Simulation summary

formula & symmetry & method & average volume per atom [Å^3/atom] & experiment \\
\hline
monoclinic Ag$_{2}$O$_{6}$TeZn$_{2}$ & C2/m, #12 & MACE-MPA-0 (machine-learned potential) & 15 & - \\
orthorhombic GeLi$_{9}$Si$_{2}$ & Immm, #71 & DFT-LDA & 14 & - \\
Sc6Pb2S & P-3m1 & MACE-MPA-0 (machine-learned potential) & 23 & - \\
Nb8Mo & I4/mmm & PET-MAD-S 1.6 (machine-learned potential) & 18 & - \\
tetragonal As$_{2}$Cs$_{2}$MgPb & P-4m2, #115 & r²SCAN & 35 & - \\
CdZnS2 & P3m1 & MACE-MPA-0 (machine-learned potential) & 23 & - \\
monoclinic CdLi$_{8}$N$_{4}$Zn & P2/m, #10 & GGA-PBEsol & 11 & - \\
orthorhombic Pb$_{3}$STe$_{3}$Zn & Amm2, #38 & GGA-PBEsol & 31 & - \\
monoclinic K$_{2}$Na$_{2}$O$_{4}$Th & C2/m, #12 & r²SCAN & 19 & - \\
rhombohedral Fe$_{7}$Zr$_{6}$ & R-3m, #166 & EAM (force field) & 15 & - \\
BaSrZr2As4O16 & C2/m & MACE-MPA-0 (machine-learned potential) & 16 & - \\
hexagonal Ga$_{2}$Hf$_{6}$Pd & P-62m, #189 & SevenNet-l3i5 (machine-learned potential) & 20 & - \\
HfZr2Co4Si4 & Imm2 & MACE-MPA-0 (machine-learned potential) & 14 & - \\
SrAg2Zn & R-3m & r2SCAN+SOC & 24 & - \\
tetragonal Ge$_{2}$La$_{2}$Sn & P4/mbm, #127 & r²SCAN & 26 & - \\
trigonal Ca$_{2}$CuNi$_{3}$Si$_{2}$ & P3m1, #156 & GGA-PBEsol & 17 & - \\
trigonal KNb$_{3}$O$_{9}$Rb$_{2}$ & P3m1, #156 & GGA-PBEsol & 13 & - \\
monoclinic BaCo$_{2}$O$_{3}$ & P2/m, #10 & HSE & 15 & - \\
rhombohedral B$_{6}$Nb$_{2}$V & R-3m, #166 & r²SCAN & 9 & - \\
monoclinic SeTeZn$_{2}$ & Cm, #8 & MACE-MPA-0+D3(BJ) (machine-learned potential) & 25 & - \\
monoclinic As$_{4}$MoTa & P2/m, #10 & GGA-PBEsol & 17 & - \\
YZn3 & Pnma & PET-OMAD-S (machine-learned potential) & 17 & volume 18.62 Å³/atom (diffraction) \\
tetragonal In$_{2}$ScY$_{2}$ & P4/mbm, #127 & PET-MAD-S 1.6 (machine-learned potential) & 27 & - \\
orthorhombic AlC$_{2}$V$_{4}$Zn & Amm2, #38 & r²SCAN & 12 & - \\
Mg2ZrAgAuGa2 & P2/m & PET-MAD-S 1.6 (machine-learned potential) & 19 & - \\
rhombohedral Hf$_{2}$NiPtSi$_{2}$ & R3m, #160 & PET-OMat-S+D3(BJ) (machine-learned potential) & 17 & - \\
monoclinic MoReSe$_{5}$TeV & Cm, #8 & r2SCAN+D3(BJ) & 21 & - \\
trigonal Pd$_{2}$Se$_{6}$Te & P-31m, #162 & PET-MAD-S 1.6 (machine-learned potential) & 22 & - \\
orthorhombic Hf$_{2}$Mo$_{9}$Ti & Immm, #71 & GGA-PBEsol & 16 & - \\
trigonal Hf$_{2}$S$_{6}$W & P-31m, #162 & PET-OMat-S (machine-learned potential) & 20 & - \\
trigonal IrNi$_{2}$Sb$_{6}$ & P-31m, #162 & MACE-MPA-0 (machine-learned potential) & 22 & - \\
trigonal CuGa$_{3}$Ge & P3$_{1}$21, #152 & r²SCAN & 17 & - \\